{"formula": "β-LiAl", "sg": "#227", "case": "uniaxial strain ε = -1% along [110]", "xc": "LDA", "DOS near EF (about ±0.2 eV) [states/eV per atom]": 0.172, "⟨vF⟩ [10⁵ m/s]": 5.478, "energy relative to the unstrained structure [meV/atom]": 0.452, "stress along the uniaxial loading direction (positive for tension) [GPa]": -1.038}
{"formula": "B32 LiZn", "xc": "WC", "DOS near EF (about ±0.2 eV) [states/eV per atom]": 0.305, "⟨vF⟩ [10⁵ m/s]": 10.12}
{"formula": "ScPd2Al", "sg": "#225", "case": "using the ScPd2Sn cell parameters", "xc": "vdW-DF2", "DOS near EF (about ±0.2 eV) [states/eV per atom]": 0.622, "⟨vF⟩ [10⁵ m/s]": 5.657}
{"formula": "ZrWN", "sg": "P3m1", "case": "on the lattice of TiWN", "xc": "LDA", "DOS near EF (about ±0.2 eV) [states/eV per atom]": 0.303, "⟨vF⟩ [10⁵ m/s]": 6.824}
{"formula": "Co2P", "sg": "#225", "case": "using the Ir2P cell parameters", "xc": "GGA-PBE", "remark": "doubtful", "DOS near EF (about ±0.2 eV) [states/eV per atom]": 0.845}
{"formula": "ordered Ta0.5Nb0.5W", "sg": "#47", "xc": "GGA-PBEsol", "DOS near EF (about ±0.2 eV) [states/eV per atom]": 0.659, "⟨vF⟩ [10⁵ m/s]": 6.965, "Voigt–Reuss–Hill shear modulus [GPa]": 81.97, "Young's modulus (Voigt–Reuss–Hill average) [GPa]": 222.4, "νH": 0.357, "polycrystalline longitudinal elastic wave velocity vl [km s⁻¹]": 4.769}
{"formula": "Pd2Si", "sg": "#225", "xc": "GGA-PBEsol", "remark": "doubtful", "DOS near EF (about ±0.2 eV) [states/eV per atom]": 0.580, "⟨vF⟩ [10⁵ m/s]": 5.597}
{"formula": "YTiGe", "sg": "P4/nmm", "xc": "WC", "remark": "doubtful: the average over energy may be far from the value at the Fermi level itself, and can even change the other way", "DOS near EF (about ±0.2 eV) [states/eV per atom]": 1.061}
{"formula": "fluorite-type LaH2", "sg": "#225", "xc": "r²SCAN", "DOS near EF (about ±0.2 eV) [states/eV per atom]": 0.303, "⟨vF⟩ [10⁵ m/s]": 5.353, "ħω_p (directional average) [eV]": 3.978, "directionally averaged resistivity–mean free path product [10⁻¹⁶ Ω m²]": 17.32, "experiment": "LaH2 (Fm-3m): plasma energy = 3.88 eV (film, ellipsometry)"}
{"formula": "Be", "sg": "P63/mmc", "case": "at 2.5 GPa", "xc": "GGA-PBEsol", "DOS near EF (about ±0.2 eV) [states/eV per atom]": 0.058, "ħω_p (directional average) [eV]": 5.718, "Drude ħω_p (ab-plane component) [eV]": 6.130, "bare c-axis plasma frequency ωp,c [eV]": 4.789, "directionally averaged resistivity–mean free path product [10⁻¹⁶ Ω m²]": 19.11, "in-plane ρ0 × λ (⊥ c) [10⁻¹⁶ Ω m²]": 16.99}
{"formula": "TaVN", "sg": "#156", "xc": "AM05", "DOS near EF (about ±0.2 eV) [states/eV per atom]": 0.460, "⟨vF⟩ [10⁵ m/s]": 4.802}
{"formula": "ordered Mo0.5W0.5C", "sg": "#164", "xc": "GGA-PBE", "DOS near EF (about ±0.2 eV) [states/eV per atom]": 0.329}
{"formula": "anti-rutile Ti2N", "xc": "r²SCAN", "DOS near EF (about ±0.2 eV) [states/eV per atom]": 0.444}
{"formula": "NbTaMo2", "sg": "Fm-3m", "case": "on the lattice of NbWMo2", "xc": "revPBE", "DOS near EF (about ±0.2 eV) [states/eV per atom]": 0.567}
{"formula": "RuIrAgCu", "sg": "P3m1", "xc": "LDA", "DOS near EF (about ±0.2 eV) [states/eV per atom]": 0.740, "⟨vF⟩ [10⁵ m/s]": 4.739}
{"formula": "TiMoN", "sg": "#156", "case": "using the TiMoC cell parameters", "xc": "PW91", "DOS near EF (about ±0.2 eV) [states/eV per atom]": 0.442, "⟨vF⟩ [10⁵ m/s]": 4.761}
{"formula": "gamma-TiAl", "sg": "P4/mmm", "case": "at 4 GPa", "xc": "r²SCAN", "DOS near EF (about ±0.2 eV) [states/eV per atom]": 0.778, "⟨vF⟩ [10⁵ m/s]": 4.192}
{"formula": "ZrSiO", "sg": "#129", "xc": "GGA-PBE", "DOS near EF (about ±0.2 eV) [states/eV per atom]": 0.187}
{"formula": "B2 NiAl", "xc": "PW91", "DOS near EF (about ±0.2 eV) [states/eV per atom]": 0.407, "⟨vF⟩ [10⁵ m/s]": 7.462}
{"formula": "BaFe2P2", "sg": "#139", "xc": "WC", "DOS near EF (about ±0.2 eV) [states/eV per atom]": 0.506}
{"formula": "TiCuAl2", "sg": "#123", "xc": "GGA-PBEsol", "DOS near EF (about ±0.2 eV) [states/eV per atom]": 0.547, "⟨vF⟩ [10⁵ m/s]": 3.778, "Voigt–Reuss–Hill shear modulus [GPa]": 72.75, "Young's modulus (Voigt–Reuss–Hill average) [GPa]": 183.2, "elastic modulus C11 [GPa]": 204.0, "elastic modulus C12 [GPa]": 78.44}
{"formula": "face-centered cubic Ag", "xc": "r²SCAN", "DOS near EF (about ±0.2 eV) [states/eV per atom]": 0.257, "⟨vF⟩ [10⁵ m/s]": 14.73, "Voigt–Reuss–Hill shear modulus [GPa]": 29.56, "Young's modulus (Voigt–Reuss–Hill average) [GPa]": 80.95, "elastic modulus C11 [GPa]": 124.2, "elastic modulus C12 [GPa]": 92.91, "experiment": "shear modulus = 30.3 GPa (293 K, isotropic aggregate), Young's modulus = 82.7 GPa (293 K, isotropic aggregate), C11 = 124 GPa (A1, single crystal, 298 K, adiabatic), C12 = 93.4 GPa (single crystal, 293 K)"}
{"formula": "ZnPt", "sg": "#187", "xc": "BLYP", "DOS near EF (about ±0.2 eV) [states/eV per atom]": 0.441, "⟨vF⟩ [10⁵ m/s]": 7.719, "ħω_p (directional average) [eV]": 7.000, "Drude ħω_p (ab-plane component) [eV]": 6.324, "bare c-axis plasma frequency ωp,c [eV]": 8.187, "directionally averaged resistivity–mean free path product [10⁻¹⁶ Ω m²]": 8.911}
{"formula": "tetragonal YC2", "sg": "#139", "xc": "r²SCAN", "DOS near EF (about ±0.2 eV) [states/eV per atom]": 0.240, "⟨vF⟩ [10⁵ m/s]": 9.819, "ħω_p (directional average) [eV]": 7.151, "Drude ħω_p (ab-plane component) [eV]": 6.578, "bare c-axis plasma frequency ωp,c [eV]": 8.178, "directionally averaged resistivity–mean free path product [10⁻¹⁶ Ω m²]": 10.29}
{"formula": "Ti2AlC MAX phase", "sg": "P63/mmc", "xc": "WC", "DOS near EF (about ±0.2 eV) [states/eV per atom]": 0.343}
{"formula": "cubic perovskite BaRuO3", "xc": "GGA-PBEsol", "remark": "doubtful", "DOS near EF (about ±0.2 eV) [states/eV per atom]": 0.714, "maximum local spin moment [μ_B]": 0.745}
{"formula": "Ti2VCN2", "sg": "#156", "xc": "r²SCAN", "DOS near EF (about ±0.2 eV) [states/eV per atom]": 0.443, "ħω_p (directional average) [eV]": 5.083, "Drude ħω_p (ab-plane component) [eV]": 5.208, "bare c-axis plasma frequency ωp,c [eV]": 4.824, "directionally averaged resistivity–mean free path product [10⁻¹⁶ Ω m²]": 9.410, "in-plane ρ0 × λ (⊥ c) [10⁻¹⁶ Ω m²]": 8.826}
{"formula": "L12 LuPt3", "sg": "Pm-3m", "xc": "r²SCAN", "DOS near EF (about ±0.2 eV) [states/eV per atom]": 0.649, "⟨vF⟩ [10⁵ m/s]": 4.169, "ħω_p (directional average) [eV]": 5.013, "directionally averaged resistivity–mean free path product [10⁻¹⁶ Ω m²]": 10.06}
{"formula": "rock-salt NbC", "sg": "Fm-3m", "case": "-0.8% biaxial strain in the (001) plane", "xc": "PBE+SOC", "DOS near EF (about ±0.2 eV) [states/eV per atom]": 0.353, "⟨vF⟩ [10⁵ m/s]": 8.215}
{"formula": "VNb2CN2", "sg": "P-6m2", "case": "on the lattice of TaNb2CN2", "xc": "GGA-PBEsol", "DOS near EF (about ±0.2 eV) [states/eV per atom]": 0.470, "ħω_p (directional average) [eV]": 3.530, "Drude ħω_p (ab-plane component) [eV]": 4.202, "directionally averaged resistivity–mean free path product [10⁻¹⁶ Ω m²]": 15.45, "in-plane ρ0 × λ (⊥ c) [10⁻¹⁶ Ω m²]": 10.94, "c-axis resistivity scaling figure of merit (ρ0λ) [10⁻¹⁶ Ω m²]": 88.39}
{"formula": "Zr2TaNbN4", "sg": "P-6m2", "xc": "GGA-PBE", "DOS near EF (about ±0.2 eV) [states/eV per atom]": 0.387}
{"formula": "B2 TiOs", "sg": "#221", "xc": "GGA-PBEsol", "DOS near EF (about ±0.2 eV) [states/eV per atom]": 0.214, "Voigt–Reuss–Hill shear modulus [GPa]": 142.0, "Young's modulus (Voigt–Reuss–Hill average) [GPa]": 361.9, "elastic modulus C11 [GPa]": 492.1, "elastic modulus C12 [GPa]": 154.7, "elastic modulus C44 [GPa]": 126.6}